PET-OMAD-S+D3(BJ) (machine-learned potential) gives Cd₅S₃Se₂ [#160] a volume per atom of 25.3 A^3/atom. MACE-MPA-0 (machine-learned potential) gives Cr3Re7 [P3m1] (remark: without LO-TO splitting) a maximum zone-center phonon frequency (no LO-TO splitting) of 215 cm-1. GGA-PBEsol gives PtRu₃ [#166] a volume per atom of 13.8 A^3/atom. GGA-PBEsol gives SrCaTi₂O₆ [#121] (+0.8% isotropic strain within the (001) plane) a strain component in the direction normal to (001) of -0.519 %. MACE-MPA-0 (machine-learned potential) predicts that CaSc₂NbO₆ [#155] has an E_form of -3.08 eV atom⁻¹. PET-OMat-S (machine-learned potential) gives Co₃Ni₃Cd₂N₂ [#99] an E_form of -0.04 eV atom⁻¹. MEAM (force field) predicts that TiNiAl [#38] (+2% [010] uniaxial strain) has an energy relative to the unstrained structure of 2.379 meV/atom and a tension-positive uniaxial stress of 2.795 GPa. GGA-PBE gives Co6SiBi4 [P63/mmc] an a of 5.401 Å and a c lattice constant of 15.24 Å. GGA-PBE predicts that LaScAl₂O₆ [#164] has an E_form of -3.07 eV atom⁻¹. GGA-PBEsol gives MnFePtCo₅ [#47] an a of 3.529 Å, a b lattice parameter of 5.066 Å, a c lattice constant of 5.067 Å, a calculated density of 11.01 g/cc, a mean nearest-neighbour (NN) spacing of 2.471 Å and a shortest Co nearest-neighbour distance of 2.434 Å. HSE03 predicts that Al₂ScN₃ [#156] (+3% [11̄00] uniaxial strain) has a calculated band gap of 4.14 eV. GGA-PBE gives Ta₃V [#65] a volume per atom of 17.2 A^3/atom. GGA-PBEsol gives GeSi₅N₈ [#6] ([010]–[001] shear strain: +6.75%) an electron effective mass m* of 0.46 m₀. DFT-LDA gives SnMoTe₄ [#164] a calculated band gap of 0.00 eV. GGA-PBEsol predicts that Sn4S5Se3 [Cm] (-1.5% biaxial strain in the (001) plane, other dimensions held) has an electron effective mass m* of 0.34 m₀. PET-OMat-S (machine-learned potential) predicts that PtZn₂ [#225] (remark: without LO-TO splitting) has a maximum zone-center phonon frequency (no LO-TO splitting) of 158 cm-1. PET-OMat-S (machine-learned potential) gives CuZn₂GaS₄ [#121] (+0.75% [001] uniaxial strain) a volume per atom of 19.7 A^3/atom. Measurements on unstrained CuZn2GaS4 (I-42m) find a volume of 19.03 Å³/atom (299 K, diffraction). GGA-PBEsol predicts that double perovskite Na₂LiAlH₆ (uniaxial strain ∥ [110]: +2%, transverse dimensions constant) has a mean nearest-neighbour (NN) spacing of 1.932 Å, a shortest Al nearest-neighbour distance of 1.748 Å and a largest Al–ligand distance in the first coordination shell of 1.758 Å. MACE-MPA-0 (machine-learned potential) predicts that CrSi [#221] has a ΔE relative to P213 of 230.9 meV/atom. rigid-ion Morse (force field) gives MgZnO₂ [#166] (-0.5% isotropic strain within the (0001) plane) a volume per atom of 9.2 A^3/atom. DFT-LDA predicts that MnFePd₃Co₃ [#10] has a density of states within about 0.2 eV of the Fermi energy of 1.091 states/eV per atom, a degree of spin polarisation around EF of -35.88 % and a largest atomic spin magnetic moment of 3.168 Bohr magnetons. DFT-LDA predicts that Cu₂Sc₂S₃Se [#5] (-1% [100] uniaxial strain) has a calculated min. direct gap of 1.273 eV. GGA-PBE predicts that Cs₄HFCl₂ [#65] has a calculated density of 3.740 g/cc, a mean nearest-neighbour (NN) spacing of 3.139 Å, an a of 11.31 Å, a b lattice parameter of 12.02 Å, a c lattice constant of 4.068 Å and a mean bond length between the Cl site and its 14 nearest neighbours of 3.832 Å. GGA-PBEsol gives Ge2SSe3 [C2] an a of 8.125 Å, a b lattice parameter of 9.452 Å, a c lattice constant of 8.126 Å, a calculated density of 4.410 g/cc, a mean nearest-neighbour (NN) spacing of 2.317 Å and a lattice angle β of the conventional cell of 91.09 deg.